WRu2Al (Fm-3m) by PET-OMAD-S (machine-learned potential) → volume 14.0 Å³ per atom
ZrRuNb2N4 (P-6m2, No. 187) by DFT-PBEsol → average DOS within approximately ±0.2 eV of the Fermi level 0.472 states/eV per atom
GaSb, at 1 GPa by DFT-PBE → volume 29.4 Å³ per atom
SiC (P-6m2, No. 187) by DFT-PBEsol → volume 8.9 Å³ per atom [experimental value: SiC (R3m): volume 10.35 Å³/atom (diffraction)]
B2 HfRu by AM05 → average DOS within approximately ±0.2 eV of the Fermi level 0.225 states/eV per atom, ⟨v_F⟩ 7.369 10⁵ m/s
PbF2 (Fm-3m, No. 225), at 20 GPa by DFT-PBE → calculated band gap 4.26 eV [experimental value: PbF2 (CaF2 type, Fm-3m) at ambient pressure: band gap 5.0 eV (approximate)]
InAl2P3 (I-4m2), on the lattice of InAl2As3 by SCAN → m_e* 0.13 m0
ZnSe, -2% biaxial strain in the (111) plane by DFT-PBE (remark: without LO-TO splitting) → highest phonon wavenumber at q = 0 (without LO–TO splitting) 206 cm^-1 [experimental value: unstrained ZnSe (zinc blende, F-43m): highest zone-centre phonon 205 cm⁻¹ (powder, 300 K, Raman scattering)]